1. Y2AlB2 (Cmmm): r2SCAN average volume per atom 16.5 Å3/atom
2. CeTh3O8 (Pm-3m): r2SCAN average volume per atom 14.3 Å3/atom
3. CoNiCuGe (F-43m): r2SCAN average volume per atom 11.4 Å3/atom
4. Sc$_4$Bi$_2$PSe (P2/m): r2SCAN average volume per atom 23.1 Å3/atom
5. Hf$_2$SbAs (R3m): r2SCAN average volume per atom 21.7 Å3/atom
6. Nb$_6$FeSn (Pm-3): r2SCAN average volume per atom 17.7 Å3/atom
7. UGeO$_4$ (I4$_1$/amd): r2SCAN+U average volume per atom 13.7 Å3/atom [experimental value: UGeO4 (I41/a): volume = 12.09 Å³/atom (diffraction)]
8. TiNbCu (P4/nmm): r2SCAN average volume per atom 15.4 Å3/atom
9. Bi$_2$MnCl$_8$ (C2/m): r2SCAN+U+rVV10 average volume per atom 25.2 Å3/atom
10. Mg$_4$Ni (Ibam): r2SCAN average volume per atom 19.5 Å3/atom
11. CaSb$_6$S$_8$I$_4$ (P-1): r2SCAN+rVV10 average volume per atom 29.5 Å3/atom
12. Na$_4$Sc$_3$VO$_8$ (R-3m): r2SCAN+U average volume per atom 11.3 Å3/atom
13. Ca$_6$NiAg$_2$ (P2$_1$/c): r2SCAN average volume per atom 30.9 Å3/atom
14. Sr2Cu4AlGe3 (P-4m2): r2SCAN average volume per atom 18.4 Å3/atom
15. Ag$_5$Mn$_2$F$_{12}$ (C2/m): r2SCAN+U average volume per atom 14.5 Å3/atom
16. YMnCoGe$_2$ (I-4m2): r2SCAN average volume per atom 16.8 Å3/atom
17. Mg$_3$Al$_8$ (C2/m): r2SCAN average volume per atom 17.5 Å3/atom
18. C$_9$H$_{11}$N$_3$O$_2$S (Cc): r2SCAN+rVV10 average volume per atom 9.1 Å3/atom
19. Cs$_2$NbCl$_4$F$_2$ (C2/m): r2SCAN+rVV10 average volume per atom 28.4 Å3/atom
20. HfTa14Nb (Cmmm): r2SCAN average volume per atom 18.2 Å3/atom
21. tin selenide (SnSe) (Cmcm): r2SCAN+rVV10 average volume per atom 33.4 Å3/atom [experimental value: SnSe (Fm-3m): volume = 27.27 Å³/atom (diffraction)]
22. La$_5$PtZn$_2$ (Pbam): r2SCAN average volume per atom 29.0 Å3/atom
23. CaPdGa$_2$Si (Cmcm): r2SCAN average volume per atom 18.5 Å3/atom
24. Sc4CCl6 (Pbam): r2SCAN average volume per atom 22.8 Å3/atom